Computed values

zinc blende ZnS, -1.2% biaxial strain in the (001) plane by DFT-PBEsol -> mean atomic volume 19 Å³ per atom [experimental value: unstrained ZnS (F-43m): volume = 20.51 Å³/atom (diffraction)]
gamma-magnesium orthosilicate by DFT-PBEsol -> mean atomic volume 9 Å³ per atom [experimental value: volume = 9.36 Å³/atom (diffraction)]
TiRuGe in P4/nmm by DFT-PBEsol -> mean atomic volume 16 Å³ per atom
SnPbSe2 in P4/mmm by DFT-PBE -> mean atomic volume 29 Å³ per atom
ZrCoBi in F-43m by DFT (LDA) -> mean atomic volume 19 Å³ per atom
hcp Zn in P63/mmc by PET-MAD-S 1.6 (machine-learned potential) -> mean atomic volume 15 Å³ per atom [experimental value: volume = 15.21 Å³/atom (diffraction)]
potassium iodide in Fm-3m, at 4 GPa by DFT-PBEsol -> mean atomic volume 35 Å³ per atom [experimental value: KI (Fm-3m) at ambient pressure: volume = 43.78 Å³/atom (diffraction)]
LaCuAs2 in P4/nmm by PET-OMAD-S (machine-learned potential) -> mean atomic volume 20 Å³ per atom
K4ZnAs2 in R-3m by DFT-PBEsol -> mean atomic volume 36 Å³ per atom [experimental value: volume = 36.67 Å³/atom (293 K, diffraction)]
Al2PN in R3m by PET-OMAD-S (machine-learned potential) -> mean atomic volume 15 Å³ per atom
AgPt in P-3m1 by DFT-PBEsol -> mean atomic volume 16 Å³ per atom
rock salt strontium sulfide by DFT-PBEsol -> mean atomic volume 27 Å³ per atom [experimental value: volume = 27.27 Å³/atom (diffraction)]
beryllium in P63/mmc by DFT-PBEsol -> mean atomic volume 8 Å³ per atom [experimental value: volume = 8.11 Å³/atom (diffraction)]
ZrRuNiSi2 in I-4m2 by SevenNet-0 (machine-learned potential) -> mean atomic volume 15 Å³ per atom
A15 Mo3Ge by DFT (r2SCAN) -> mean atomic volume 15 Å³ per atom
NbWCN in P3m1 by DFT (r2SCAN) -> mean atomic volume 11 Å³ per atom
AgIn3 in P-3m1 by DFT-PBEsol -> mean atomic volume 23 Å³ per atom
zinc blende cadmium telluride, at 3 GPa by DFT-PBEsol -> mean atomic volume 32 Å³ per atom [experimental value: CdTe (F-43m) at ambient pressure: volume = 34.01 Å³/atom (diffraction)]
Ti2CuAl in P4/mmm by DFT-PBEsol -> mean atomic volume 15 Å³ per atom
zinc blende ZnSe by DFT-PBE -> mean atomic volume 24 Å³ per atom [experimental value: volume = 22.55 Å³/atom (diffraction)]
Zr3TaC4 in Pm-3m by DFT-PBE -> mean atomic volume 12 Å³ per atom
BaLi3 in Fm-3m by DFT-PBEsol -> mean atomic volume 33 Å³ per atom
C15 ZrZn2 by PET-MAD-S 1.6 (machine-learned potential) -> mean atomic volume 16 Å³ per atom [experimental value: volume = 16.86 Å³/atom (diffraction)]
rock salt lanthanum antimonide by RPBE -> mean atomic volume 36 Å³ per atom [experimental value: volume = 34.17 Å³/atom (diffraction)]
CuPt in P-6m2 by PET-OMat-S (machine-learned potential) -> mean atomic volume 14 Å³ per atom
NaTlSe2 in R-3m by r2SCAN+rVV10 -> mean atomic volume 25 Å³ per atom
hexagonal potassium antimonide by PET-MAD-S 1.6 (machine-learned potential) -> mean atomic volume 43 Å³ per atom [experimental value: volume = 42.02 Å³/atom (diffraction)]
AlB2N2P in P3m1, -1.5% biaxial strain in the (0001) plane by PET-OMat-S (machine-learned potential) -> mean atomic volume 9 Å³ per atom
AlIn3 in I4/mmm by PET-MAD-S 1.6 (machine-learned potential) (remark: doubtful: it relaxed to a cell whose proportions differ from the given one's by over 8%) -> mean atomic volume 24 Å³ per atom
lanthanum iodide in P63/m by DFT-PBEsol -> mean atomic volume 38 Å³ per atom
wurtzite cadmium sulfide, at 1 GPa by PBE+D4 -> mean atomic volume 25 Å³ per atom [experimental value: CdS (P63mc) at ambient pressure: volume = 25.12 Å³/atom (diffraction)]
Ti2InN MAX phase by DFT (r2SCAN) -> mean atomic volume 14 Å³ per atom